Simulation summary

With optB86b-vdW, we obtain for a neutral tantalum-site vacancy in monoclinic TiNb2TaC4 (space group #10) (calculated in a cell of 32 atoms) a density of states within about 0.4 eV of the Fermi energy of 0.292 states/eV per atom.

With MACE-MPA-0 (machine-learned potential), we obtain for nitrogen substituting for carbon (next to 6 Zr) in trigonal Zr3TaAl2C2 (space group #156) (sublattice concentration 1/8) a substitution energy E_sub of -1.63 eV.

Calculations on the (10-10) surface of rhombohedral AlCu (space group #166) (d_slab = 6.4 Å) with GGA-PBE yield a density of states within about 0.2 eV of the Fermi energy of 0.319 states/eV per atom.

With PET-OMAD-S (machine-learned potential), we obtain for the (11-20) surface of hexagonal NaBeAs (space group #194) (d_slab = 7.6 Å) an E_surf of 0.91 J/m^2.

With TPSS, we obtain for the (010) surface of orthorhombic AlBN2 (space group #26) (d_slab = 20.1 Å) a calculated minimum direct energy gap of 2.236 eV.

With GGA-PBEsol, we obtain for the (111) surface of antifluorite Li2Te (space group Fm-3m) (11.2 Å film) an average nearest-neighbor distance of 2.751 Å, a slab thickness d between the centres of the outermost atoms of 8.849 Å and a smallest interatomic separation of 2.713 Å.

With r²SCAN, we obtain for the (11-20) surface of rhombohedral In2Ga2AlSb5 (space group #160) (d_slab = 4.5 Å) an average nearest-neighbor distance of 2.665 Å, a slab thickness d between the centres of the outermost atoms of 3.115 Å and a smallest interatomic separation of 2.602 Å.

Calculations on the (11-20) surface of rhombohedral CoCu (space group #166) (d_slab = 7.4 Å) with GGA-PBE yield a density of states within about 0.2 eV of the Fermi energy of 0.971 states/eV per atom, a DOS spin polarization near EF of -65.87 % and a highest spin magnetic moment among all atomic sites of 1.779 μB.

With optB88-vdW, we obtain for the (10-10) surface of wurtzite SiGe (16.9 Å thick hydrogen-passivated film) an electron affinity (EA) of 3.77 eV.

Calculations on monoclinic Cd2Hg3Se2Te3 (space group #8) with r²SCAN yield a cell volume per atom of 32.8 Å3/atom.

Calculations on carbon substituting for nitrogen (site 2 of 4) in alpha-trisilicon tetranitride (sublattice concentration 1/16) with GGA-PBE (remark: doubtful) yield a calculated maximum gap around the Fermi energy of 2.977 eV. Experimentally, undoped Si3N4 (P31c) has an optical gap of 5.6 eV (powder, diffuse reflectance edge).

With PET-OMat-S (machine-learned potential), we obtain for orthorhombic Fe2GaN3 (space group #44) a cell volume per atom of 10.4 Å3/atom.

Calculations on a (0001) film of MgAl2 (approx. thickness: 7 Å, orientation: {111} (parent cubic basis), substitution: Tl for outermost Al) with rSCAN yield an electron work function of 3.72 eV.

Calculations on the (110) surface of cubic TiWMoNi (space group #216) (d_slab = 4.4 Å) with EAM (force field) yield an E_surf of 1.91 J/m^2.

Calculations on the (110) surface of chalcopyrite silver aluminum disulfide (space group #122) (d_slab = 9.9 Å) with GGA-PBEsol yield an average nearest-neighbor distance of 2.285 Å, a slab thickness d between the centres of the outermost atoms of 9.014 Å and a smallest interatomic separation of 2.160 Å.

Calculations on hexagonal SnGe3 (space group #186) with HSE06 (remark: doubtful: the step to a band edge, which was taken from another method's bands, may not hold here) yield a calculated E_LUMO − E_HOMO of 0.000 eV.